DFT results

compound & symmetry & case & functional & remark & average volume per atom [Å³ per atom] & experiment \\
\hline
C₂HfNb & R-3m, no. 166 & +1% equibiaxial strain in (11-20) & r2SCAN meta-GGA & - & 12.0 & - \\
NSe & C2/c & at 1 GPa & r2SCAN+D3(BJ) & - & 17.2 & - \\
thallium arsenic selenide & R3m, no. 160 & under 0.5 GPa & DFT-LDA & - & 26.1 & Tl3AsSe3 (R3m) at ambient pressure: volume 28.50 Å³/atom (diffraction) \\
Cd3Zn3S2Se4 & P3m1 & - & r2SCAN+D3(BJ)-ATM & - & 24.3 & - \\
O1-NiO2 & P-3m1 & +1.6% uniaxial strain along [1-100] & DFT-LDA & doubtful: it relaxed to a cell whose proportions differ from the given one's by over 8% & 9.3 & - \\
Br₂ErH & P6₃/mmc, no. 194 & - & rVV10 & - & 22.1 & - \\
Zr2S3Te & P3m1 & +1% biaxial strain in the (0001) plane & r2SCAN+rVV10 & - & 25.2 & - \\
Cu2CdSiSTe2Se & Cm & - & DFT (PBEsol) & - & 23.6 & - \\
Ag₂Br₄Co & I-42m, no. 121 & - & SevenNet-0 (machine-learned potential) & - & 32.8 & - \\
Pb4SnS4Se & R-3m & - & GAM & - & 29.1 & - \\
Fr4K2I5Br & C2/m & - & r2SCAN+D3(BJ) & - & 52.8 & - \\
Ag₃SSe₃V & R3m, no. 160 & - & DFT (PBEsol) & - & 26.8 & - \\
I₆LiRb₂Y & Fm-3m, no. 225 & - & SevenNet-0 (machine-learned potential) & - & 43.1 & - \\
KSbSr & F-43m, no. 216 & - & SevenNet-l3i5 (machine-learned potential) & - & 43.7 & - \\
MgO₃Zn₂ & Imm2, no. 44 & - & r2SCAN+D3(BJ)-ATM & - & 11.7 & - \\
AgAlMg & Cmcm, no. 63 & - & r2SCAN meta-GGA & - & 18.5 & - \\
Al₂AsCuS₂ & I-4m2, no. 119 & - & DFT-LDA & - & 19.2 & - \\
Co₃NZn & Pm-3m, no. 221 & - & MACE-MPA-0 (machine-learned potential) & - & 10.4 & - \\
CoCr₂ & Fd-3m, no. 227 & -1% equibiaxial strain in (111) & DFT (PBEsol) & - & 11.0 & - \\
AgZrZn2 & P4/mmm & - & PET-MAD-S 1.6 (machine-learned potential) & - & 16.9 & - \\
RbSTl & P3m1, no. 156 & - & r2SCAN meta-GGA & - & 34.5 & - \\
Nb2Cu & P4/nmm & - & HSE06 hybrid DFT & - & 16.1 & - \\
K3Ag3P2 & R-3m & - & r2SCAN meta-GGA & - & 26.4 & - \\
AlAs₃In₆P₄ & R3m, no. 160 & - & PET-OMat-S (machine-learned potential) & - & 26.9 & - \\
Al2GaAs3 & R3 & - & r2SCAN+D3(BJ) & - & 22.5 & - \\
I₄KRb₃ & Cmmm, no. 65 & - & MACE-MPA-0 (machine-learned potential) & - & 50.3 & - \\
cubic Laves phase HfNi₂ & - & - & SevenNet-0 (machine-learned potential) & - & 13.8 & volume 13.72 Å³/atom (diffraction) \\
CNZr₂ & Pmma, no. 51 & - & rev-vdW-DF2 & - & 12.5 & - \\
HfN₄Ti₃ & Pmmm, no. 47 & - & DFT-LDA & - & 9.7 & - \\
In2SnPb & I-4m2 & -1% uniaxial strain along [010] & r2SCAN+rVV10 & - & 27.4 & - \\
RuPdP & F-43m & - & HSE06 hybrid DFT & - & 14.1 & - \\
Cs₅F₂H₄Na & Cmmm, no. 65 & - & SevenNet-l3i5 (machine-learned potential) & - & 29.3 & - \\